Calculated properties

compound & space group & case & expt. & theory & volume [Å³ per atom] \\
\hline
SbTiO3 & P4mm & - & - & DFT-PBEsol & 12.8 \\
MgZn3O4 & P3m1 & -1% biaxial strain in the (0001) plane & - & DFT-PBE & 12.2 \\
γ-ZrH & - & - & volume 13.01 Å³/atom (diffraction) & DFT-PBE & 13.1 \\
HfSe2 & P63/mmc, no. 194 & external pressure of 2 GPa & - & PBE+D3(BJ) & 23.0 \\
IrCoNi2Si4 & Pm, no. 6 & - & - & PET-MAD-S 1.6 (machine-learned potential) & 12.5 \\
α-MgCl2 & - & - & volume 21.88 Å³/atom (diffraction) & r²SCAN+D4 & 22.2 \\
ZrCo2 & Fd-3m, no. 227 & - & volume 13.89 Å³/atom (diffraction) & EAM (force field) & 13.9 \\
Pb2ZrTiO6 & I4mm, no. 107 & - & - & DFT (LDA) & 13.0 \\
Al2PBr & P-6m2 & at 2 GPa & - & rev-vdW-DF2 & 24.4 \\
BaAu4S6 & R-3m, no. 166 & - & - & DFT-PBE & 33.9 \\
TiNbO4 & P-4m2, no. 115 & external pressure of 3 GPa & - & PET-OMat-S (machine-learned potential) & 10.4 \\
tetragonal BaTiO3 & P4mm, no. 99 & -1% equibiaxial strain in (001) & unstrained BaTiO3 (P4mm): volume 12.86 Å³/atom (diffraction) & DFT (r2SCAN) & 13.0 \\
Ag5NiSn2 & Pm, no. 6 & - & - & PET-OMat-S (machine-learned potential) & 18.4 \\
Ti6BSi2 & P-62m, no. 189 & -0.8% equibiaxial strain in (0001) & unstrained Ti6BSi2 (P-62m): volume 14.86 Å³/atom (diffraction) & DFT-PBEsol & 14.1 \\
Nb2RuIrO8 & Cmmm & - & - & SevenNet-0 (machine-learned potential) & 11.6 \\
WMo5N6 & C2/m, no. 12 & ε_[001] = +2%, uniaxial & - & PET-MAD-S 1.6 (machine-learned potential) & 10.1 \\